Computed values

| formula | symmetry | case | measured | theory | remark | result |
|---|---|---|---|---|---|---|
| hafnium oxysulfide | P213 | - | - | PBEsol | - | lowest optical-branch frequency at the BZ center (negative for an imaginary mode) 104.0 cm-1; average high-frequency dielectric constant 7.332; zero-frequency electronic refractive index (directional average) 2.708; optical anisotropy Δn (n_e − n_o) 0.000 |
| Sc2TiO | P63/mmc | - | - | SevenNet-l3i5 (machine-learned potential) | - | atomic volume 16.0 Å3/atom |
| RbNaCu4Cl4I2 | Pm | - | - | PET-MAD-S 1.6 (machine-learned potential) | - | lowest optical-branch frequency at the BZ center (negative for an imaginary mode) 18.54 cm-1 |
| Mg4RhPd2Ag | R-3m | - | - | optB88-vdW | - | calculated bandgap energy 0.00 eV |
| V6O | P-31m | - | - | PBEsol | - | atomic volume 12.1 Å3/atom |
| CrRh2Pb | I4/mmm | -1% biaxial strain in the (001) plane | - | LDA (VWN) | - | net magnetization 0.00 μB per atom |
| Ag3VSe4 | P-42m | - | - | SevenNet-l3i5 (machine-learned potential) | - | atomic volume 26.3 Å3/atom |
| Al2PSb | Fdd2 | I-4 order | - | PBEsol | - | E − E(I-42d ordering) 0.000 meV/atom |
| hexagonal cesium magnesium chloride | - | - | band gap 8.5 eV | HSE03 | - | calculated direct gap E_g,dir 6.431 eV |
| CoAu6Al | P4/mmm | - | - | PBEsol+DMFT | not the ground state | largest long-lived d-shell local moment in the paramagnetic state 1.853 Bohr magnetons; largest instantaneous d-electron local moment 1.943 Bohr magnetons |
| Mn2Rh3As | P-3m1 | - | - | PET-OMat-S (machine-learned potential) | - | lowest optical-branch frequency at the BZ center (negative for an imaginary mode) 103.0 cm-1 |
| Hg3Zn3SSe5 | P3m1 | - | - | PET-MAD-S 1.6 (machine-learned potential) | without LO-TO splitting | highest-frequency Γ mode without LO–TO splitting 269 cm-1 |